Calculated properties

With PBEsol, we obtain for NaCl-type vanadium monohydride an E_form of -0.25 eV atom⁻¹.

Calculations on Al2 Hf1 Mg1 O6 (P3̄m1) with mBJ (remark: doubtful) yield a conduction-band effective mass of 3.45 m₀.

With CHGNet 0.3.0+D3(BJ) (machine-learned potential), we obtain for Hg2SSe (R3m) a bulk modulus B of 53 GPa.

With PET-OMAD-S (machine-learned potential), we obtain for InGa4AlN6 (P3m1) (remark: without LO-TO splitting) a maximum zone-center phonon frequency (no LO-TO splitting) of 752 1/cm.

With GFN1-xTB (tight binding), we obtain for ordered InP₀.₅As₀.₅ (P4̄m2) a cell volume per atom of 27.2 Å3/atom.

Experimentally, Cs2CO3 (P21/c) has a volume of 21.21 Å³/atom (diffraction). Calculations on Cs₂CO₃ (caesium carbonate) (P6₃/mcm) with PBEsol yield a cell volume per atom of 19.9 Å3/atom.

With PBEsol, we obtain for ordered MgSe₀.₂Te₀.₈ (I4̄) a cell volume per atom of 31.8 Å3/atom.

Calculations on Br1 Pb2 Sb1 (P3m1) (under biaxial strain of +0.75% in the (0001) plane) with PBE0@PBE yield a calculated bandgap energy of 1.14 eV.

Calculations on Al2 Mg1 S2 Se2 (R3̄m) (under biaxial strain of -0.8% in the (0001) plane) with HSE06 yield a calculated minimum direct energy gap of 3.505 eV.

Calculations on a sheet of NbTe2 with PBEsol yield a vacuum work function of 5.06 eV.

Calculations on Hf2 O6 Zr1 (P3̄m1) (at a pressure of 10 GPa) with HSE06@PBE yield a calculated bandgap energy of 5.68 eV.

With LAK, we obtain for AuBe5-type HfNi₅ a density of states N(E) averaged over approximately E_F ± 0.2 eV of 0.559 states/eV per atom.

With rVV10, we obtain for Au3 Co2 In3 (P3m1) (+3% uniaxial deformation along [0001], cell otherwise fixed) a density of states N(E) averaged over approximately E_F ± 0.2 eV of 0.679 states/eV per atom, a spin polarization near the Fermi level of -29.55 %, a largest atomic spin magnetic moment of 1.790 μ_B and a tension-positive uniaxial stress of 1.940 GPa.

In the lab, unstrained Ag2O (Pn-3m) shows a volume of 17.98 Å³/atom (diffraction). Calculations on hexagonal silver(I) oxide (P3̄m1) (uniaxial strain ∥ [112̄0]: +2%) with PBEsol yield a cell volume per atom of 13.9 Å3/atom.

With PBE, we obtain for a 2D slab of Al1 B1 N2 an ionization potential (IP) of 5.25 eV.

As measured, In0.5Al0.5P (alloy, F-43m) has a smallest direct gap of 2.61 eV (film, 6e+17 carriers per cm³, p-type cladding layer in laser structure, photoreflectance). Calculations on ordered In₀.₅Al₀.₅P (P4̄m2) ((001) plane strained biaxially by -1.5%, remaining dimensions unchanged) with PBEsol0 yield a calculated bandgap energy of 2.78 eV.

Calculations on ordered Sn₀.₂Si₀.₈C (Cm) (uniaxial strain ∥ [010]: -1%) with GFN1-xTB (tight binding) yield a calculated bandgap energy of 1.78 eV.

Calculations on ordered Ta₀.₅Nb₀.₅P (Imm2) (uniaxial strain ∥ [010]: +1%) with r2SCAN yield an energy difference ΔE with respect to the unstrained lattice of 1.341 meV/atom and a tension-positive uniaxial stress of 2.729 GPa.

With r2SCAN, we obtain for ZrVN2 (R-3m) (at 2 GPa) a density of states N(E) averaged over approximately E_F ± 0.2 eV of 0.482 states/eV per atom and a Fermi velocity averaged over the Fermi surface of 4.308 10⁵ m/s.

With PBE+rVV10L, we obtain for RuZrMo4N6 (P3m1) (-2% uniaxial strain along [1-100]) a density of states N(E) averaged over approximately E_F ± 0.4 eV of 0.545 states/eV per atom.

With PBEsol, we obtain for Ti5W3C4 (R3m) (+1% biaxial strain in the (0001) plane, other dimensions held) a density of states N(E) averaged over approximately E_F ± 0.4 eV of 0.680 states/eV per atom, an energy difference ΔE with respect to the unstrained lattice of 3.723 meV/atom and a ⟨σ_∥⟩ (tension positive) of 4.730 GPa.

With WC, we obtain for a 2D slab of S1 Se1 Ti1 (uniaxial strain ε_yy = +3%, y in-plane and ⊥ shortest lattice vector) a density of states N(E) averaged over approximately E_F ± 0.2 eV of 0.235 states/eV per atom.

Calculations on ordered Sn₀.₅Si₀.₅O₂ (P3̄m1) (in the unit cell of GeSiO₄) with PBEsol yield a mean nearest-neighbour distance of 1.649 angstrom and a mean Sn-site bond distance (CN = 4) of 1.785 angstrom.

Calculations on NbZrC2 (P4/mmm) (on the lattice of HfZrC2) with PBEsol yield a calculated bandgap energy of 0.00 eV.

As measured, Zn2SiO4 (R-3) has a volume of 12.42 Å³/atom (diffraction). Calculations on Zn₂SiO₄ (zinc silicate) (Pbam) with MACE-MPA-0 (machine-learned potential) yield a cell volume per atom of 9.5 Å3/atom.

Calculations on As2 Ge2 Te5 (P3̄m1) (under biaxial strain of +2.4% in the (0001) plane) with HSEsol (remark: doubtful: the step to a band edge, which was taken from another method's bands, may not hold here) yield a calculated minimum direct energy gap of 0.609 eV.

Calculations on rocksalt scandium antimonide (Fm3̄m) with PBE yield a stiffness matrix element C44 of 23.78 GPa.

With PET-OMAD-S+D3(BJ) (machine-learned potential), we obtain for ordered Ba₀.₅Sr₀.₅ZrO₃ (P4/mmm) (under biaxial strain of -0.75% in the (001) plane) a cell volume per atom of 13.9 Å3/atom.

Calculations on NaO3Cl (P21/m) with PBEsol+D3(BJ) yield a calculated minimum direct energy gap of 5.095 eV.

With SCAN, we obtain for ordered Ge₀.₂₅Si₀.₇₅ (R3m) (at a pressure of 4 GPa) a calculated bandgap energy of 0.68 eV.

Calculations on WVN2 (P4/mmm) with LDA (remark: doubtful) yield a spin polarization near the Fermi level of 4.99 % and a largest atomic spin magnetic moment of 0.191 μ_B.

Calculations on Ni₃Si (trinickel silicide) (Pm3̄m) with AM05 yield a cell volume per atom of 10.4 Å3/atom.